r2SCAN predicts that NiRhPd₄ (C2/m) has a bulk elastic modulus of 188 GPa.
r2SCAN predicts that Sc₈CuAg₂ (C2/m) has a bulk elastic modulus of 71 GPa.
r2SCAN gives V3Cr3C (Fd-3m) a bulk elastic modulus of 258 GPa.
As measured, MoTe2 (P63/mmc) has a bulk modulus of 39.4 GPa (by x-ray diffraction under pressure, on a powder). r2SCAN+rVV10 predicts that MoTe2 (P-6m2) has a bulk elastic modulus of 38 GPa.
r2SCAN predicts that Ba₄Bi₃F₁₇ (P1) has a bulk elastic modulus of 70 GPa.
In experiments on PbWO4 (I41/a), the bulk modulus is 64 GPa (single crystal, high-pressure single-crystal X-ray diffraction). r2SCAN gives raspite (lead tungstate) a bulk elastic modulus of 58 GPa.
As measured, Bi2Te3 (alpha, rhombohedral tetradymite, R-3m) has a bulk modulus of 32.5 GPa. r2SCAN+rVV10 gives bismuth telluride (P3̄m1) a bulk elastic modulus of 28 GPa.
r2SCAN predicts that sodium tetrahydroxyborate (P2₁2₁2₁) has a bulk elastic modulus of 38 GPa.
r2SCAN gives Ti4CoPd (P4/mmm) a bulk elastic modulus of 147 GPa.
r2SCAN predicts that Ba₆Ir₂Au (P3̄1m) has a bulk elastic modulus of 21 GPa.
r2SCAN gives ZrCo₂RuB (P4/mmm) a bulk elastic modulus of 206 GPa.
r2SCAN gives Ba₂Zn₅Al₃ (P4̄m2) a bulk elastic modulus of 51 GPa.
r2SCAN predicts that Er₃FeSi₃ (C2/m) has a bulk elastic modulus of 98 GPa.
r2SCAN gives La₃Ni₂Ru₂P₄ (P3̄m1) a bulk elastic modulus of 127 GPa.
r2SCAN+U gives CoCrWO₆ (P4₂nm) a bulk elastic modulus of 223 GPa.
r2SCAN predicts that TaMoPt₂ (Pmm2) has a bulk elastic modulus of 280 GPa.